Computed values

At the r²SCAN level, Pd2GeSi [Pmn21] (-0.75% biaxial strain in the (001) plane) shows a volume of 15 Å³ per atom.
Measurements on CdTe (F-43m) find a volume of 34.01 Å³/atom (diffraction). According to GGA-PBEsol, wurtzite CdTe [P63mc] (remark: doubtful) has a volume of 34 Å³ per atom.
At the EAM (force field) level, WAl [P-6m2] (remark: doubtful: it relaxed to a cell whose proportions differ from the given one's by over 8%) shows a volume of 17 Å³ per atom.
According to LDA, In$_2$GaAs$_3$ [Imm2] has a volume of 26 Å³ per atom.
According to PET-MAD-S 1.6 (machine-learned potential), NbTi$_3$Si$_4$ [Pm] has a volume of 15 Å³ per atom.
When unstrained CoSi2 (Fm-3m) is measured, the volume is 12.87 Å³/atom (diffraction). According to LDA, fluorite-type CoSi$_2$ [Fm-3m] (under biaxial strain of -1.5% in the (111) plane) has a volume of 12 Å³ per atom.
When NbN (P-6m2) is measured, the volume is 10.44 Å³/atom (diffraction). According to GGA-PBEsol, WC-type NbN [P-6m2] has a volume of 11 Å³ per atom.
According to PET-OMat-S (machine-learned potential), Ga$_5$AlP$_5$Sb [P3m1] has a volume of 22 Å³ per atom.